{"compound": "NpBr2Cl3", "space_group": "Imm2", "method": "r2SCAN+rVV10", "atomic volume [Å³ per atom]": 39.2}
{"compound": "Mg2Au2Zn", "space_group": "P4/mbm", "method": "DFT (r2SCAN)", "mean atoms-in-molecules (AIM) basin volume for Mg [Å³]": 6.1, "mean atoms-in-molecules (AIM) basin volume for Au [Å³]": 30.6, "mean atoms-in-molecules (AIM) basin volume for Zn [Å³]": 18.0}
{"compound": "V4CrRu", "space_group": "Cmmm", "method": "DFT (r2SCAN)", "magnetic moment per atom [μB per atom]": 0.00}
{"compound": "TiIr5Ga4", "space_group": "P4/mmm", "method": "DFT (r2SCAN)", "magnetic moment per atom [μB per atom]": 0.00}
{"compound": "ZnBeSe2", "space_group": "Pmn21", "method": "r2SCAN shifted to the HSE06 gap", "static refractive index n(0)": 2.42, "electronic part of the relative permittivity (ε_el)": 5.84, "refractive index at a wavelength of 589 nm": 2.53, "Δn(λ → ∞)": 0.035, "Δn at 589 nm": 0.042, "Abbe number (ν_d)": 18}
{"compound": "LaPdGeSi", "space_group": "Cmcm", "method": "DFT (r2SCAN)", "La 5d partial density of states at the Fermi level per eV per La atom": 0.51, "La 4f partial density of states at the Fermi level per eV per La atom": 0.083, "Pd 4d partial density of states at the Fermi level per eV per Pd atom": 0.18, "Ge 4s partial density of states at the Fermi level per eV per Ge atom": 0.047, "Ge 4p partial density of states at the Fermi level per eV per Ge atom": 0.28, "Si 3p partial density of states at the Fermi level per eV per Si atom": 0.27}
{"compound": "Sc4MnRh5", "space_group": "P4/mmm", "method": "DFT (r2SCAN)", "CIELAB lightness": 73, "redness (a*)": 7, "colour coordinate b*": 13, "CIELAB chroma C*": 15}
{"compound": "MgGa8", "space_group": "I4/mmm", "method": "DFT (r2SCAN)", "occupation n_4s per Ga atom": 1.3, "occupied Ga 4s band center relative to the Fermi level [eV]": -5.32, "occupation n_4p per Ga atom": 1.9, "occupied Ga 4p band center relative to the Fermi level [eV]": -4.31}
{"compound": "strontium metavanadate", "space_group": "C2/m", "method": "DFT (r2SCAN)", "atomic volume [Å³ per atom]": 15.4, "experiment": "SrV2O6 (Pnma): volume = 12.49 Å³/atom (diffraction)"}
{"compound": "V5Mn6Si", "space_group": "Cmmm", "method": "DFT (r2SCAN)", "atomic volume [Å³ per atom]": 13.2}
{"compound": "Sr2Zn4In3Sn", "space_group": "P-4m2", "method": "DFT (r2SCAN)", "ε″ (interband, 0.5 eV)": 51, "ε″ (interband, 0.75 eV)": 31, "ε″ (interband, 1 eV)": 17, "ε″ (interband, 1.25 eV)": 14, "ε″ (interband, 1.5 eV)": 21, "ε″ (interband, 2 eV)": 20}
{"compound": "V4O3F9", "space_group": "P1", "method": "r2SCAN+U shifted to the HSE06 gap", "refractive index at 589 nm for light polarized at 46° to b": 1.87, "refractive index at 589 nm in a direction 38° from the a axis": 2.02, "refractive index at 589 nm for light polarized at 45° to b": 2.30}
{"compound": "Na2I3Br6", "space_group": "C2/c", "method": "r2SCAN+rVV10", "DOS at E_F with SOC [per eV per atom]": 0.34}
{"compound": "RbNa2SbF6", "space_group": "R3", "method": "DFT (r2SCAN)", "shortest Sb–F distance [Å]": 2.05, "shortest Na–F distance [Å]": 2.21, "shortest Rb–F distance [Å]": 2.70}
{"compound": "NbNi2Rh6", "space_group": "C2/m", "method": "DFT (r2SCAN)", "Nb magnetic moment [μB]": -0.08, "Ni magnetic moment [μB]": 0.57}
{"compound": "KNa2AcBr6", "space_group": "R3", "method": "r2SCAN+rVV10", "mean net atomic charge of K from Bader analysis [e]": 0.85, "mean net atomic charge of Na from Bader analysis [e]": 0.88, "mean net atomic charge of Ac from Bader analysis [e]": 2.18, "mean net atomic charge of Br from Bader analysis [e]": -0.80}